Simulation summary

Formula  Symmetry  System  Functional  Remark  Highest zone-center phonon frequency [cm-1]  measured
trigonal Al2 As1 In1 P2  P3m1, No. 156  -  LAK  without LO-TO splitting  428  -
hexagonal Au1 Hg1  P63/mmc, No. 194  -  PBEsol  without LO-TO splitting  170  -
hexagonal Mo1 S1 Se1  P-6m2, No. 187  -2% biaxial strain parallel to (0001)  LDA  without LO-TO splitting  474  Mo1 S1 Se1 (Janus 2H-type monolayer, P3m1): highest zone-centre phonon 444 cm⁻¹ (monolayer, 10 K, Raman)
monoclinic Li1 P1 Se2  C2/m, No. 12  -  PBE  without LO-TO splitting  384  -
La2Pb  P63/mmc  -  r²SCAN  without LO-TO splitting  107  -
rhombohedral boron subphosphide (B6P)  R-3m, No. 166  +1% axial strain along [0001] at fixed cross-section  PBE  without LO-TO splitting  1025  -
monoclinic Ge3 O8 Ti1  P2/m, No. 10  cell parameters taken from Ge3SiO8  PBEsol  without LO-TO splitting  904  -
orthorhombic Cu3 Ni3 Sn2  Pmm2, No. 25  -  PET-OMat-S (machine-learned potential)  without LO-TO splitting  235  -
1T-platinum(IV) selenide  P-3m1, No. 164  +2.4% equibiaxial strain in (0001), other strain components zero  PBE+D3(BJ)  without LO-TO splitting  209  -
Mg2Pb  Fm-3m  -  vdW-DF-cx  without LO-TO splitting  243  -
rhombohedral Al1 In3 O6  R3, No. 146  -  PBEsol  without LO-TO splitting  621  -
TiPtSi  Pnma  -3% biaxial strain in the (001) plane  PET-MAD-S 1.6 (machine-learned potential)  without LO-TO splitting  444  -
tetragonal Au1 Si3 Sr1  I4mm, No. 107  +0.75% biaxial strain parallel to (001)  PET-OMAD-S (machine-learned potential)  without LO-TO splitting  370  -
tetragonal Cu1 Fe1 Ni3 Pt3  P-4m2, No. 115  -  PET-OMat-S (machine-learned potential)  without LO-TO splitting  251  -
orthorhombic Bi4 Cd2 Ga1 Ta1  Pmm2, No. 25  -  PBEsol  without LO-TO splitting  181  -
L12 Pd3Au  -  -  revPBE  without LO-TO splitting  179  -
cubic cesium hexaiodostannate(IV) (Cs2SnI6)  Fm-3m, No. 225  uniaxially strained by -1% along [001]  r²SCAN  without LO-TO splitting  160  -
orthorhombic Si4 Ta1 V1 Zr2  Pmm2, No. 25  -  PET-OMat-S (machine-learned potential)  without LO-TO splitting  396  -
rhombohedral O6 V3 Y1  R3, No. 146  -  PET-OMat-S (machine-learned potential)  without LO-TO splitting  622  -
tetragonal Ga1 In1 N2  P-4m2, No. 115  +1% biaxial strain parallel to (001)  GFN1-xTB (tight binding)  without LO-TO splitting  430  -
monoclinic Co1 Pd2 Ru1 Si8  P2/m, No. 10  -  PET-OMat-S (machine-learned potential)  doubtful: it relaxed to a cell whose proportions differ from the given one's by over 8%; without LO-TO splitting  384  -
spinel zinc indate  -  -  LDA  without LO-TO splitting  600  -
galena (lead sulphide)  Fm-3m, No. 225  -1% biaxial strain parallel to (001)  PBE  without LO-TO splitting  72  unstrained PbS (Fm-3m): highest zone-centre phonon 65.04 cm⁻¹ (300 K, zone-centre TO phonon)
cubic BaCl2  Fm-3m  -  PBE  without LO-TO splitting  153  -
hexagonal K1 Nb1 Se2  P63/mmc, No. 194  -3% equibiaxial strain in (0001), other strain components zero  PET-OMAD-S (machine-learned potential)  without LO-TO splitting  317  -
trigonal Br2 K1 Tl1  P-3m1, No. 164  -  LDA  without LO-TO splitting  139  -
tetragonal Bi2 Mg1 Mn1  P4/nmm, No. 129  -  MACE-MPA-0 (machine-learned potential)  doubtful: it relaxed to a cell whose proportions differ from the given one's by over 8%; without LO-TO splitting  142  -
tetragonal Co5 Mn2 Ni1  P4/mmm, No. 123  -  PET-OMat-S (machine-learned potential)  without LO-TO splitting  239  -
rock salt zirconium monocarbide  Fm-3m, No. 225  -  PBE  without LO-TO splitting  420  zone-centre TO phonon 13 THz (zone-centre optical mode, TO and LO not distinguished)
tetragonal Al2 Mo1  P4/mmm, No. 123  +1.5% biaxial strain parallel to (001)  r²SCAN  without LO-TO splitting  360  -
cubic gold dioxide (AuO2)  Fd-3m, No. 227  -  PET-OMat-S (machine-learned potential)  without LO-TO splitting  467  -
rhombohedral Ge1 Si3  R-3m, No. 166  -  PET-OMAD-S (machine-learned potential)  without LO-TO splitting  525  Si0.75Ge0.25 (diamond-type random alloy, Fd-3m): highest zone-centre phonon 502 cm⁻¹ (film, 300 K, Raman scattering)